DFT results

With DFT-LDA, we obtain for rhombohedral KNbO3 ((11-20) biaxial strain, ε = -3%) an atomic volume of 12 Å³/atom. When unstrained KNbO3 (P4mm) is measured, the volume is 12.98 Å³/atom (diffraction).

With HSE, we obtain for tetragonal CdGa2SiAs4 [I-42m, No. 121] a computed minimum direct band gap of 1.181 eV.

Calculations on tetragonal Mn5Pt4Au [P4/mmm, No. 123] (antiferromagnetic order between adjacent (110) planes) with HSE yield a magnetic moment of 0.0 Bohr magnetons per atom.

With optB88-vdW, we obtain for tetragonal BaIrRhP2 [I-4m2, No. 119] a computed energy band gap of 0.0 eV.

Calculations on monoclinic C2H6N4Se2 [P21/c, No. 14] with rVV10 (remark: doubtful) yield an average electron effective mass of 3.65 m_0.

Calculations on orthorhombic PtCo2PdNi4 [Pmmm, No. 47] (under uniaxial strain of +1% in the [100] direction, other dimensions fixed) with GGA-PBEsol yield a magnetic moment of 0.9 Bohr magnetons per atom.

Calculations on tetragonal Cs2N3I [P4/mbm, No. 127] (constrained to the Cs2N3Br lattice) with r²SCAN yield a mean nearest-neighbour (NN) spacing of 2.292 Å and an avg. NN distance at the I site (18 neighbors) of 4.115 Å.

With r²SCAN, we obtain for orthorhombic ScYAl2N4 [Cmmm, No. 65] (P = 6 GPa) an atomic volume of 11 Å³/atom.

Calculations on orthorhombic CsKCdPb [Ama2, No. 40] with TASK yield a directional harmonic mean hole mass ⟨1/m_h*⟩⁻¹ of 2.203 m_0.

Calculations on CoNi3TaGe [P3m1] with r²SCAN (remark: doubtful: it includes the strain energy of another functional's geometry) yield an E_f of -0.2 eV/atom.

With rVV10, we obtain for C6H16CoN10O8 [P-1] (+3.6% biaxial strain in the (001) plane, other dimensions held) a largest local spin magnetic moment μ_spin of 2.609 μB, a strain energy E_s of 3.869 meV atom⁻¹ and an average in-plane stress (tensile positive) of 1.751 GPa.

Calculations on Ag2MnWO6 [R3] with HSE yield a magnetic moment of 0.3 Bohr magnetons per atom.

Calculations on tetragonal Mg2Sc2Ta [I4/mmm, No. 139] with OFR2 yield an atomic volume of 21 Å³/atom.

With revTPSS, we obtain for rhombohedral YCuS2 [R-3m, No. 166] an average electron effective mass of 0.65 m_0.

Calculations on Sc3Sn2N4 [R-3m] with HSE yield a density of electronic states g(E) within roughly 0.2 eV on either side of the Fermi level of 0.248 states/eV per atom.

Calculations on InAl4NP4 [R3m] with PET-OMat-S (machine-learned potential) yield a lowest Γ-point phonon frequency excluding acoustic modes (imaginary reported as negative) of 48.16 cm⁻¹.